A sheet of Mo4S5SeTe2 (Cm) (2 layers) was studied in PBE0@PBE, where its calculated minimum vertical band gap equals 1.898 eV. A neutral O interstitial in InGa4AlN6 (Cm) (36-atom cell, from the pure elements) was studied in PBE (remark: doubtful: it includes the strain energy of another functional's geometry), where its defect formation enthalpy ΔH<sub>f</sub> equals 1.96 eV. Within GFN1-xTB (tight binding), W2HfMoS4Se4 (Pm) (remark: doubtful: it relaxed to a cell whose proportions differ from the given one's by over 8%) is found to have a calculated E<sub>gap</sub> of 0.00 eV. A neutral vacancy on the Na sublattice in a sheet of WTiNaO<sub>4</sub> (pure-element reservoirs, 28-atom supercell) was studied in PBEsol, where its defect formation enthalpy ΔH<sub>f</sub> equals 0.07 eV. Within SevenNet-0 (machine-learned potential), substitutional N on the C site in zirconium carbosulfide MAX phase (1 out of 8) is found to have an energy of substitution of -1.12 eV. Within PBE, columbite titanium dioxide is found to have an atomic volume of 10.5 Å³/atom. Measurements on TiO2 (P42/mnm) find a volume of 10.41 Å³/atom (diffraction). A sheet of Cr3CoS4Br4 was studied in PBE, where its total magnetic moment per atom equals 0.75 μB per atom. A neutral vacancy on the Hf sublattice in Zr<sub>2</sub>HfN<sub>3</sub> (No. 164) (24-atom host supercell) was studied in PBEsol (remark: doubtful), where its near-Fermi-level density of states (DOS, window half-width ≈ 0.4 eV) equals 0.255 states/eV per atom.